DFT results

According to DFT-LDA, BiVO3 [P4mm] (fixed BiNiO3 cell) has a density of states within about 0.2 eV of the Fermi level of 0.717 states/eV per atom, a spin polarisation near the Fermi level of 85.39 % and a largest spin moment on one atom of 1.762 μB.
At the GGA-PBE level, Hf4CN2 [Cccm] shows a computed band gap of 0.00 eV.
At the SevenNet-0 (machine-learned potential) level, RuCoNi [Cm] ((100)-plane biaxial strain: +2.4%) shows a volume of 12.1 Å³/atom.
At the DFT-LDA level, ScZnInO4 [R3m] shows a mean electron effective mass of 0.26 m_e.
According to SevenNet-l3i5+D3(BJ) (machine-learned potential), Na2Sr2CS [P-6] has a formation energy of -0.39 eV/atom.
According to PET-OMat-S (machine-learned potential), InGa2Sb3 [I-4m2] has a volume of 32.1 Å³/atom.
According to GGA-PBEsol, PtNiAl3 [P3m1] (-1% biaxial strain in the (11-20) plane) has a lattice constant a of 4.086 Å, a lattice constant c of 4.990 Å, a density of 7.639 g/cm³, a mean distance to the nearest neighbour of 2.447 Å, a shortest distance from Pt to its first shell of neighbours of 2.476 Å and a longest distance from Pt to its first shell of neighbours of 2.829 Å.
At the Stillinger-Weber (force field) level, Hg2Cd2SeSTe2 [Pmm2] ((001)-plane biaxial strain: -1%) shows an energy relative to the unstrained cell of 1.171 meV/atom and a mean in-plane stress, positive in tension of -0.630 GPa.
At the CHGNet 0.3.0 (machine-learned potential) level, Au2CuInSn [P3m1] ((11-20)-plane biaxial strain: -4.5%) shows a volume of 20.9 Å³/atom.
At the r²SCAN level, Co3Zn2O8 [P6_3mc] ((0001)-plane biaxial strain: +0.5%) shows a strain normal to the (0001) plane of -0.507 %.
At the r²SCAN level, Nb2C [P-3m1] ((0001)-plane biaxial strain: -0.5%) (remark: without LO-TO splitting) shows a highest zone-center phonon frequency of 621 cm-1.
At the GGA-PBEsol level, Mn3CuF8 [P-42m] shows a volume of 11.3 Å³/atom.
At the GW (G₀W₀@PBEsol) level, MgSiN2 [R3m] shows a computed band gap of 2.95 eV. In the lab, MgSiN2 (Pna21) shows a band gap of 5.6 eV (X-ray emission and absorption).
At the PET-OMAD-S+D3(BJ) (machine-learned potential) level, BaSr2Sn3O9 [P4/mmm] (-1.6% biaxial strain in the (001) plane) shows an energy relative to the unstrained cell of 7.868 meV/atom and a mean in-plane stress, positive in tension of -6.115 GPa.
According to r²SCAN, TaWSi4 [Cmmm] (uniaxial [001] strain of -1.5%) has a lowest optical phonon at the zone centre (negative if imaginary) of 150.1 cm⁻¹.
According to rev-vdW-DF2, Y6ZnGaC2 [Fm-3m] has a volume of 22.9 Å³/atom.
At the WC level, In4P2NSb [R3m] (-0.5% biaxial strain in the (0001) plane) shows a density of states within about 0.2 eV of the Fermi level of 0.128 states/eV per atom, an energy relative to the unstrained cell of 0.441 meV/atom and a mean in-plane stress, positive in tension of -0.570 GPa.
At the GGA-PBEsol level, InGaMgO4 [R3m] (+3% equibiaxial strain in (0001), other strain components zero) shows an energy relative to the unstrained cell of 21.69 meV/atom and a mean in-plane stress, positive in tension of 9.572 GPa.
At the rVV10 level, ordered Hf0.5Ti0.5N [P-6m2] (remark: doubtful) shows a mean Fermi velocity of 3.983 10⁵ m/s.
At the DFT-LDA level, PtSiCSn [R3m] (under 8 GPa pressure) (remark: doubtful: so small a gap may close between the k-points) shows a computed band gap of 0.02 eV.
At the GGA-PBEsol level, Ba2InTaO6 [P4/mmm] shows a lowest optical phonon at the zone centre (negative if imaginary) of -117.5 cm⁻¹.
According to r²SCAN, ordered CdSe0.2Te0.8 [R3m] has a computed smallest direct gap of 0.825 eV. Measurements on CdSe0.2Te0.8 (alloy, F-43m) find a band gap of 1.43 eV (photoluminescence).
According to PET-OMat-S (machine-learned potential), SrLi4CTe [R3m] has a volume of 18.1 Å³/atom.
At the GGA-PBEsol level, InY2AlN4 [P-4m2] shows a computed band gap of 0.18 eV.